Computed values

Calculations on MgHgZn2Te4 [R3m] with r²SCAN0+SOC yield a calculated band-gap energy of 1.85 eV.
Calculations on Al₃BN₂P₂ [P-4m2, tetragonal] with TPSS (remark: doubtful) yield a hole effective mass (harmonic mean over directions) of 0.448 m0.
With GGA-PBEsol, we obtain for Cd₂CuInS₄ [I-42m, tetragonal] an E_form of -0.57 eV per atom.
With GGA-PBEsol, we obtain for CoCuAl₄ [R-3m, rhombohedral] (at the lattice parameters of PtCuAl₄) a ρλ product along [001] of 11.82 10⁻¹⁶ Ω m².
With DD-r²SCANH, we obtain for Tl2HfCl2Br4 [C2/m] a calculated min. direct gap of 5.309 eV.
With r²SCAN, we obtain for cubic perovskite CsYbCl3 [Pm-3m] (+2.4% uniaxial strain along [110], other dimensions held) a lowest zone-centre optic mode frequency (negative when imaginary) of 37.00 cm⁻¹.
Calculations on AlVO₄ [F-43m, cubic] (pressurized to 6 GPa) with G0W0+BSE yield a ground-state direct-exciton binding energy of 2.816 eV, a first bright exciton energy EX of 4.478 eV and a refractive index n at 589 nm with electron-hole interaction of 1.597.
Calculations on Ti₃VCr₂N₆ [C2/m, monoclinic] with SevenNet-0 (machine-learned potential) yield an E_form of -1.18 eV per atom.
With GGA-PBEsol, we obtain for BaAgAl₂ [R-3m, rhombohedral] (remark: without LO-TO splitting) a highest optical phonon frequency at Γ of 279 cm⁻¹.
Calculations on CdHg₅S₂Se₄ [P1, triclinic] with r²SCAN yield a calculated band-gap energy of 0.00 eV.
With GGA-PBEsol, we obtain for RhPtZnIn [Pmmm, orthorhombic] a cell volume per atom of 15.2 A^3/atom.
Calculations on In2GaBSb3P [Pmm2] with PET-OMAD-S (machine-learned potential) yield a cell volume per atom of 26.0 A^3/atom.
Calculations on WZr₂TiN₂ [Amm2, orthorhombic] with GGA-PBEsol yield a DOS near EF (about ±0.2 eV) of 0.573 states/eV per atom, a direction-averaged Drude plasma frequency of 3.445 eV and a ρ × λ (directional average) of 14.35 10⁻¹⁶ Ω m².
Calculations on HfCuGaAl [Pmmm] with HSE yield a transverse wave speed cT in a polycrystalline solid of 2.936 km s⁻¹ and a θD from elastic constants of 384.6 K.
Calculations on HfCo₃ [Pm-3m, cubic] with SCAN yield a net magnetization of 0.73 μ_B/atom. When HfCo3 (C15, Fd-3m) is measured, the saturation moment per atom is 0.09 μB.
Calculations on Ba₄HfGe₃O₁₂ [P4/mmm, tetragonal] with DFT-LDA (remark: doubtful: it includes the strain energy of another functional's geometry) yield an E_form of -2.91 eV per atom.
With HSE, we obtain for Sc₂GaAlN₄ [P4/mmm, tetragonal] (pressurized to 4.5 GPa) a dilatation ΔV/V of -1.891 %.
With r²SCAN+SOC, we obtain for ScZrN [P-6m2, hexagonal] a cell volume per atom of 15.9 A^3/atom.
With GW (G0W0 from HSE06), we obtain for MgCu2GeSe4 [I-42m] (+3% uniaxial strain along [001], other dimensions held) a calculated min. direct gap of 1.133 eV.
With HSE03, we obtain for PbAu₂ZnGa [P3m1, trigonal] a DOS near EF (about ±0.2 eV) of 0.359 states/eV per atom.
Calculations on 3R β-CuCNS [R3m] (+2% uniaxial strain along [11-20], other dimensions held) with BLYP yield a strain-induced change in total energy of 1.125 meV/atom and an applied uniaxial stress (σ > 0 for tension) of 0.930 GPa.
Calculations on BiSbS₂F₂ [Pmn2₁, orthorhombic] with SCAN+rVV10 yield a cell volume per atom of 18.5 A^3/atom.
Calculations on V₆Cu₃Ag [Amm2, orthorhombic] with N12 yield a cell volume per atom of 13.0 A^3/atom.
Calculations on LaOsSi₃ [I4mm, tetragonal] (-2% (001) biaxial strain) with PET-OMat-S (machine-learned potential) yield a cell volume per atom of 18.0 A^3/atom.
Calculations on Ti2ZrNi4Sb4 [I-42m] (+3% shear strain between [100] and [001]) with GGA-PBEsol yield a calculated band-gap energy of 0.69 eV.
Calculations on Na2LiInBr2Cl4 [P1] (+1.6% uniaxial strain along [100]) with DFT-LDA yield a strain-induced change in total energy of 0.627 meV/atom and an applied uniaxial stress (σ > 0 for tension) of 0.511 GPa.
Calculations on LaPdNiZn [R3m] with HSE yield a cell volume per atom of 19.5 A^3/atom.
Calculations on ScRhPdCd [F-43m, cubic] (at the lattice parameters of ScRhNiCd) with DFT-LDA (remark: without LO-TO splitting) yield a highest optical phonon frequency at Γ of 247 cm⁻¹.
With SevenNet-l3i5 (machine-learned potential), we obtain for LaHg₃Al [I4mm, tetragonal] ((001)-plane biaxial strain: +1%, cell clamped out of plane) (remark: without LO-TO splitting) a highest optical phonon frequency at Γ of 263 cm⁻¹.
With r²SCAN, we obtain for Zn₃AsBrCl₂ [Pm, monoclinic] a ⟨ε∞⟩ of 4.370 and a n∞ (orientational average) of 2.090.
Calculations on Li2PdAl [F-43m] with r²SCAN yield a theoretical density of 4.383 g/cc, an average distance from each atom to its closest neighbor of 2.627 Å, a unit cell dimension a of 6.066 Å and an avg. NN distance at the Pd site (8 neighbors) of 2.627 Å. In experiments on it, a = 6.033 Å (diffraction).
With DFT-LDA, we obtain for Ca₃BPO₃ [P6₃/mmc, hexagonal] a me* of 0.29 m0.